Mn2F7 (space group P-1) / r2SCAN+U / average volume per atom 13 Å3/atom
Zr2Te (space group P63/mmc) / r2SCAN / E_f -0.6 eV per atom
(N3S4)(Br3) (space group P21/m) / r2SCAN+D4 / crystallographic density D_x 2.67 g/cm^3 / decomposition energy (negative if stable) 347 meV/atom
LiFeNi2 (space group Fm-3m) / r2SCAN / crystallographic density D_x 6.77 g/cm^3 / decomposition energy (negative if stable) 63 meV/atom / crystal binding energy relative to isolated atoms 3.92 eV per atom / N(E_F) 0.56 per eV per atom
(NH4)2MnCl6 (space group I4/m) / r2SCAN+rVV10 / calculated E_gap 1.3 eV
Sr2CaAl3Si3 (space group P-62m) / r2SCAN / magnetization M 0.0 μ_B/atom
Th2PN2 (space group C2/m) / r2SCAN / magnetization M 0.0 μ_B/atom
YZn3N3 (space group P63/m) / HSE06 / E_f -0.5 eV per atom
Ho2S3 (space group R-3c) / r2SCAN (remark: 4f moments left out) / magnetization M 0.0 μ_B/atom
Fe3Ni (space group Pm-3m) / r2SCAN / magnetization M 2.3 μ_B/atom
Sr3Nb2V2O12 (space group Amm2) / r2SCAN+U / crystallographic density D_x 5.19 g/cm^3
Si(NH3)H3I (space group Pmn21) / PBE+D3 / crystallographic density D_x 2.39 g/cm^3
La3ThO5N (space group Pm) / HSE06 / calculated E_g (direct) 3.94 eV / crystallographic density D_x 7.59 g/cm^3
L12 VCo3 / r2SCAN / B_0 223 GPa
MnFeCoNi (space group P4mm) / r2SCAN / average volume per atom 12 Å3/atom
Ca2Ge (space group Pnma) / HSE06 / calculated E_gap 0.7 eV
Fe2OCl4·4H2O (space group P-42m) / r2SCAN+U+rVV10 / crystallographic density D_x 1.98 g/cm^3 / decomposition energy (negative if stable) 37 meV/atom
Ca9Si3Sb2 (space group P-3m1) / r2SCAN / magnetization M 0.0 μ_B/atom
CsVTe2 (space group C2/c) / r2SCAN+rVV10 (remark: the magnetic order is undecided) / magnetization M 0.5 μ_B/atom
KOH·4H2O (space group Cmm2) / r2SCAN / E_f -1.1 eV per atom
Tl2Hg3Se3S (space group P-1) / HSE06+D3 / average volume per atom 26 Å3/atom
NaBaTa2O6 (space group P63/mmc) / r2SCAN / E_f -3.0 eV per atom
Th6Mn23 (space group Fm-3m) / r2SCAN / crystallographic density D_x 8.30 g/cm^3 / decomposition energy (negative if stable) -14 meV/atom / crystal binding energy relative to isolated atoms 3.83 eV per atom / N(E_F) 0.56 per eV per atom
Ba3Tb2O5I2 (space group I4/mmm) / r2SCAN+rVV10 (remark: 4f moments left out) / magnetization M 0.0 μ_B/atom
ZnIn2Se4 (space group I-4) / HSE06 / average volume per atom 28 Å3/atom; vs measured: volume 26.60 Å³/atom (diffraction)
BaS3 (space group P-421m) / PBE / E_f -1.1 eV per atom
CsHBr2 (space group I4/mcm) / r2SCAN+rVV10 / E_f -1.2 eV per atom
KI (space group P63/mmc) / PBE / calculated E_gap 3.8 eV; vs measured: KI (rocksalt, Fm-3m): band gap 6.0 eV
LiScO2 (space group I41/amd) / HSE06 / magnetization M 0.0 μ_B/atom
C2NS4 (space group P1), spin polarization neglected / r2SCAN+D4 / average volume per atom 23 Å3/atom
NO2Br (space group Pnma) / r2SCAN+rVV10 / crystallographic density D_x 2.88 g/cm^3 / decomposition energy (negative if stable) 74 meV/atom / crystal binding energy relative to isolated atoms 3.09 eV per atom
Rb2Pb2S3 (space group C2/c) / PBE / crystallographic density D_x 3.84 g/cm^3 / crystal binding energy relative to isolated atoms 3.19 eV per atom